Simulation summary

At the r²SCAN level, a dilute Pt impurity in ThSi2-type YSi2 (remark: it replaces Si) shows an enthalpy of solution at saturation of -0.75 eV, a volume change of -1.6 Å³ per solute atom and a strongest impurity–vacancy binding energy (vacancy on a neighbouring site) of -1.00 eV.
At the r²SCAN with HSE06 band edges level, a missing F atom in orthorhombic La3NbO4Se2F2 (space group #62) (Wyck. 4c, x/a = 0.06, y/b = 0.25, z/c = 0.83) (remark: further charges may be stable; By its imaginary polar vibration the perfect crystal would distort at 0 K, and these numbers are for the undistorted form) shows a 0–0 transition energy for hole capture starting from charge state 0 of 2.14 eV, a relaxation energy for hole capture in charge state 0 of 0.66 eV, a mean energy of the phonons coupled to hole capture by a centre of charge 0 of 67 meV, a lower bound to the Huang-Rhys S factor for hole capture at a centre in charge state 0 of 9.9, a classical barrier ΔE_b for non-radiative hole capture in the 0 charge state of 0.83 eV and a photoluminescence peak energy for radiative recombination of a valence-band hole with the defect in charge state 0 of 1.48 eV.
According to r²SCAN, the (101) surface of HoPt2Si (space group Pnma) (ending in Ho over Ho and Pt2Si) has an E_surf of 1.49 J/m2.
At the HSE06 level, a rhombohedral Tm6ReO12(21-34) slab (space group #148) (O (out of Tm6ReO12) termination above Tm6ReO11 (out of Tm6ReO12) and Tm6ReO12, from the bulk band edges) (remark: 4f levels left out) shows a VBM depth below vacuum of 5.06 eV.
According to r²SCAN, P migration by the interstitial mechanism in AlN (wurtzite, charge -1) (remark: this method missed its lab check) has a migration energy E_m for 3D transport of 1.42 eV.
According to r²SCAN, a monoclinic ordered AgAlTe0.5S1.5(20-1) slab (space group #5) (Ag termination above S, from the bulk band edges) has an electron affinity of 3.79 eV.
At the PBE0 level, Sr on Hf's site next to Ti on Hf's site in monoclinic HfO2 (space group P21/c) (remark: the host may rearrange around Sr_Hf–Ti_Hf(0); the host may rearrange around Sr_Hf(0)) shows a complex binding energy ((Sr_Hf-Ti_Hf)× from Sr_Hf× + Ti_Hf×, positive means attraction) of 0.85 eV.
According to r²SCAN, the (101) surface of Nb2Rh2GaSb (space group I-42d) (ending in half a plane of Rh over NbSb, Rh and NbGa) has a work function of 4.14 eV.
At the r²SCAN with HSE06 band edges level, Sr at the Ag position in monoclinic Ag4HgGe2S7 (space group #9) (Wyckoff position 4a at (0, 0.11, 0), chemical potentials most favourable to the defect) shows a formation energy E_f of the defect with charge +1 for a Fermi level at the top of the valence band of -0.19 eV, a formation energy E_f of the defect with charge 0 for a Fermi level at the top of the valence band of 1.42 eV and a formation energy E_f of the defect with charge -1 for a Fermi level at the top of the valence band of 3.22 eV.
At the HSE06 level, the (011) surface of Ba3Si2B6O16 (space group P-1) (ending in O over BO2, from the bulk band edges) shows an electron affinity of 0.38 eV.
When ZrOs (Pm-3m) is measured, the volume is 17.37 Å³/atom (diffraction). According to r²SCAN, cubic ZrOs (space group #221) has a cell volume per atom of 17.5 A^3/atom.
According to r²SCAN, a rhombohedral DyZnPO(10-14) slab (space group #166) (ZnO termination above P) has a displacement of surface oxygen atoms away from the middle of the slab of -0.27 angstrom and a displacement of surface zinc atoms away from the middle of the slab of -0.34 angstrom.
According to r²SCAN with HSE06 band edges, O at the N position in alpha-CaSiN2 (Wyck. 8c, x/a = 0.2, y/b = 0.57, z/c = 0.41) (remark: further charges may be stable) has a transition level (+1/-1) above E_v of 3.89 eV and a transition level (+1/-1) below E_c of 0.85 eV.
At the r²SCAN with HSE06 band edges level, Co on Cu's site in Cu2TiTe3 (space group C2/m) (site 4i at 0.05 0 0.15, in the growth that favours it most) shows a defect formation energy with E_F halfway between the VBM and CBM of 0.13 eV.
In experiments on ZnTe (zincblende, F-43m), the electron affinity is 3.53 eV (300 K). According to r²SCAN+rVV10, a wurtzite ZnTe(21-30) slab (ZnTe termination above ZnTe, from the bulk band edges) has an electron affinity of 3.42 eV.
According to r²SCAN, a dilute Mo impurity in tetragonal Mg2CoIr5B2 (space group #127) (remark: it replaces Co; with a chemical potential of -0.34 eV for the replaced atom) has a solution enthalpy referenced to the pure solute element of -0.62 eV.
At the r²SCAN with HSE06 band edges level, a native O interstitial in tetragonal BeO (space group #136) (growth conditions giving the lowest defect formation energy) shows a defect formation energy with E_F halfway between the VBM and CBM of 4.31 eV.
According to HSE06, the (11-2) surface of La2Si3O9 (space group C2/m) (ending in O over O and 2 O, from the bulk band edges) has a VBM depth below vacuum of 8.01 eV.
According to r²SCAN with HSE06 band edges, F on O's site in YBiO3 (space group Pnma) (site 8d at 0.18 0.57 0.66, in the growth that favours it most) has a defect formation energy with E_F halfway between the VBM and CBM of 0.63 eV.
At the r²SCAN+rVV10 level, orthorhombic CsCuUTe3 (space group #63) shows a formation energy from the elements of -0.97 eV per atom.
According to r²SCAN+rVV10, triclinic La2Bi7O14 (space group #1) has an area-normalized exfoliation energy of 23.9 meV Å⁻², an energy cost per atom of exfoliating a layer of 45 meV per atom and a vacuum level difference between the two sides of the monolayer of 0.31 eV.
According to r²SCAN with HSE06 band edges, a missing Y atom in rhombohedral RbYO2 (space group #166) has an unpaired electron count at charge -2 of 1 and an unpaired electron count at charge -3 of 0.00.
At the r²SCAN+rVV10 level, an orthorhombic Ba2BiInSe5(100) slab (space group #36) (a half layer of Ba2BiInSe5 termination above Ba2BiInSe5, from the bulk band edges) shows an electron affinity of 3.47 eV.
According to r²SCAN, the (110) surface of Np2Co2In (space group P4/mbm) (ending in half a plane of In over Np) has an E_surf of 1.37 J/m2.